DFT results

## Cr3FeAl4 (P4/mmm)
mBEEF results
remark: not the ground state
near-Fermi-level density of states (DOS, window half-width ≈ 0.2 eV): 0.504 states/eV per atom
spin polarisation near the Fermi level: -63.89 %
maximum site-projected spin moment: 2.821 μB

## orthorhombic FeSi2, (100)-plane biaxial strain: +1.5%
r2SCAN meta-GGA results
computed bandgap: 0.90 eV
expt.: unstrained FeSi2 (β, Cmce): band gap 0.85 eV (direct)

## HfZrAsP (P-6m2)
RPA@r2SCAN results
formation energy: -1.34 eV atom⁻¹

## Al2In2PAs3 (#35), (001)-plane biaxial strain: +1.5%
mBEEF results
computed bandgap: 1.37 eV

## PtSnZrSe6 (#156)
r2SCAN+D3(BJ) results
formation energy: -0.82 eV atom⁻¹

## Ni5GaP (P4/mmm), +1.6% biaxial strain in the (100) plane, other dimensions held
PET-OMat-S (machine-learned potential) results
strain energy per atom: 7.160 meV per atom
mean in-plane stress (negative in compression): 5.892 GPa

## Al2Ca6O (#225)
HSE06 hybrid DFT results
formation energy: -0.72 eV atom⁻¹

## AgF2 (#71), (010)-plane biaxial strain: +4.5%
r2SCAN+D3(BJ) results
strain perpendicular to the (010) plane: -6.748 %

## Cr7Ge (Pm-3)
DFT (PBEsol) results
remark: without LO-TO splitting
ω_max(Γ): 325 1/cm

## Sr4PSbICl (P1)
r2SCAN meta-GGA results
atomic volume: 35.9 Å³ per atom

## HgSnSeTe (P63mc), at 4.5 GPa
DFT-LDA results
atomic volume: 27.1 Å³ per atom

## Co3Ir3Mo2 (#187)
DFT (PBEsol) results
formation energy: -0.21 eV atom⁻¹

## Al6Cu2AgPt (#156)
DFT (PBEsol) results
remark: without LO-TO splitting
ω_max(Γ): 363 1/cm

## NiCoMoSi6 (#44)
r2SCAN meta-GGA results
crystallographic density D_x: 5.142 g/cm3
average nearest-neighbour interatomic distance: 2.329 Å
unit cell dimension a: 3.626 Å
length of lattice vector b: 6.248 Å
cell parameter along the c axis: 10.89 Å
⟨d_NN⟩ (Mo site, 8-fold coordination): 2.551 Å

## C11H12FIN4O3 (#1), external pressure of 0.5 GPa
r2SCAN+D3(BJ) results
atomic volume: 9.5 Å³ per atom
expt.: C11H12FIN4O3 (P1) at ambient pressure: volume 10.30 Å³/atom (293 K, diffraction)

## PtRh3V2 (#65), [010], [001] shear strain component = +4.5%
DFT (PBEsol) results
near-Fermi-level density of states (DOS, window half-width ≈ 0.2 eV): 0.974 states/eV per atom
strain energy per atom: 12.58 meV per atom
shearing stress (τ): 6.666 GPa